1. YTeBr in P4/nmm, on the lattice of YTeCl: LDA computed direct band gap 0.424 eV
2. lithium selenogallate in P-4m2, using the LiGaS2 cell parameters: PBE0 computed direct band gap 3.636 eV [experiment: unstrained LiGaSe2 (Pna21): band gap = 3.34 eV (single crystal, 298 K)]
3. ZnPbF6 in R-3: r²SCAN computed direct band gap 2.552 eV
4. BaHfV2O8 in P-3m1, +2% biaxial strain in the (10-10) plane, other dimensions held: r²SCAN computed direct band gap 3.494 eV
5. barium monoaluminate in Ama2, (001) in-plane biaxial strain of +2%: HSE06 computed direct band gap 5.531 eV [experiment: BaAl2O4 (P63): optical gap = 6.5 eV (roughly, at 10 K, by ultraviolet excitation spectroscopy, on a powder)]
6. double perovskite Ba2CdTeO6: r²SCAN computed direct band gap 1.815 eV [experiment: Ba2CdTeO6 (I4/m): band gap = 3.3 eV (powder, diffuse reflectance)]
7. CaCdZn3Se5 in Imm2: PBEsol computed direct band gap 1.124 eV
8. Ba2Zn2O2SeTe in P3m1: HSE06 computed direct band gap 1.940 eV
9. BFCl2 in Cmcm, under 6 GPa: LDA computed direct band gap 4.539 eV
10. TiPtSi in F-43m: HSE06 computed direct band gap 2.627 eV
11. nitratine (NaNO3) in R-3c: HSE06 computed direct band gap 5.492 eV
12. CsY2TlS4 in P-6m2: SCAN (remark: doubtful: the cell isn't fully relaxed) computed direct band gap 3.039 eV